DFT results

[r²SCAN] GaSe, 2D sheet: electron effective mass = 0.17 mₑ
[LDA+U] BaSrCrBiO6 (space group #216): density of states within about 0.2 eV of the Fermi energy = 0.601 states/eV per atom, spin polarisation of the electronic states near the Fermi level = 81.41 %, maximum site-projected spin moment = 1.533 μ_B
[MACE-MPA-0 (machine-learned potential)] In2GaPSb2 (space group #44): formation enthalpy = -0.1 eV per atom
[vdW-DF2] NbMo3Se8 (space group #25), -2.25% (001) biaxial strain (remark: doubtful): density of states within about 0.4 eV of the Fermi energy = 0.276 states/eV per atom
[PBE+D3(BJ)] CuAuBr2 (space group P3m1): formation enthalpy = -0.1 eV per atom
[MACE-MPA-0 (machine-learned potential)] Ba3SeTe2 (space group #187): B0 = 30 GPa
[HSE06@PBE] Cs2Au2Br5Cl (space group #42), +1.5% (001) biaxial strain: calculated Eg = 1.5 eV
[PBE] cubic CaRuO3: cell volume per atom = 12 Å³/atom [measured: CaRuO3 (Pnma): volume = 11.29 Å³/atom (diffraction)]
[PBE] Si7C (space group P-43m): modulus of rigidity (Hill average) = 72.24 GPa, Hill-averaged Young's modulus = 176.1 GPa, C11 = 178.1 GPa, C12 = 67.36 GPa, C44 = 86.30 GPa
[PET-MAD-S 1.6 (machine-learned potential)] cubic perovskite CsZnF3: polycrystalline longitudinal elastic wave velocity vl = 4.663 km/s, transverse sound velocity vt of the polycrystalline aggregate = 2.501 km/s, elastic Debye temperature θD = 337.5 K
[PBEsol] ZrTiH2 (space group #47), -2% (010) biaxial strain: calculated Eg = 0.0 eV
[LDA] K2MnCoF6 (space group #123), uniaxial strain ε = +2.4% along [100] (remark: not the ground state): magnetic moment per atom = 0.8 μ_B/atom
[PET-OMAD-S (machine-learned potential)] KMgBi (space group P4/nmm), +0.75% shear strain between [100] and [001] (remark: without LO-TO splitting): highest phonon wavenumber at q = 0 (without LO–TO splitting) = 240 cm^-1
[PBE] SrAl2HfO6 (space group Imm2) (remark: doubtful): hole eff. mass (directional harmonic avg.) = 1.201 mₑ
[CHGNet 0.3.0 (machine-learned potential)] TaVSe5 (space group #107), at 4 GPa: cell volume per atom = 32 Å³/atom
[r²SCAN] CoTlFeO4 (space group Pnma): maximum site-projected spin moment = 4.080 μ_B